{"compound": "WMoRuO9", "space_group": "P4mm", "system": "-1% biaxial strain in the (110) plane", "method": "GGA-PBEsol", "unit-cell parameter a [Å]": 3.769, "cell parameter along the c axis [Å]": 11.19, "density ρ [g cm⁻³]": 5.481, "mean NN distance [Å]": 1.871, "minimum distance from O to its nearest neighbors [Å]": 1.844, "longest O bond length in the first coordination shell [Å]": 1.888}
{"compound": "PtAg2Ir3", "space_group": "P4mm", "method": "GGA-PBE", "DOS(EF) [states/eV per atom]": 0.720}
{"compound": "AuCu7O4", "space_group": "P2/m", "method": "r²SCAN", "calculated smallest valence-to-conduction band gap at the same k-point [eV]": 0.624}
{"compound": "Ga4AlP5", "space_group": "R3m", "system": "-2.25% biaxial strain in the (0001) plane", "method": "PET-OMat-S (machine-learned potential)", "mean atomic volume [Å3/atom]": 20.1}
{"compound": "CdPb5O6", "system": "atomically thin sheet", "method": "GGA-PBE", "calculated energy band gap [eV]": 2.29}
{"compound": "CsCl-type TiCo", "system": "-0.75% uniaxial strain along [111]", "method": "PET-OMat-S (machine-learned potential)", "mean atomic volume [Å3/atom]": 13.2}
{"compound": "LaGe2", "space_group": "P-3m1", "method": "GGA-PBE", "average DOS within approximately ±0.2 eV of the Fermi level [states/eV per atom]": 0.623, "average Fermi velocity [10⁵ m/s]": 5.614}
{"compound": "HfZrSe4", "space_group": "P-4m2", "system": "at 1 GPa", "method": "GGA-PBEsol", "unit-cell parameter a [Å]": 4.557, "cell parameter along the c axis [Å]": 6.594, "density ρ [g cm⁻³]": 7.101, "mean NN distance [Å]": 2.654, "minimum distance from Se to its nearest neighbors [Å]": 2.649, "longest Se bond length in the first coordination shell [Å]": 3.319}
{"compound": "LaCoAl4", "space_group": "Pmma", "method": "GGA-PBE", "ΔEf [eV atom⁻¹]": -0.50}
{"compound": "alpha-SnO", "space_group": "P4/nmm", "system": "-1.5% biaxial strain in the (001) plane", "method": "DFT-LDA", "mean atomic volume [Å3/atom]": 16.6, "measured": "unstrained SnO (P4/nmm): volume = 18.13 Å³/atom (296 K, diffraction)"}
{"compound": "SnTiSe4", "space_group": "I-4", "method": "GGA-PBE", "CBM effective mass [m0]": 0.65}
{"compound": "Li2TaNbO6", "space_group": "P4/m", "method": "mBJ", "calculated energy band gap [eV]": 3.02}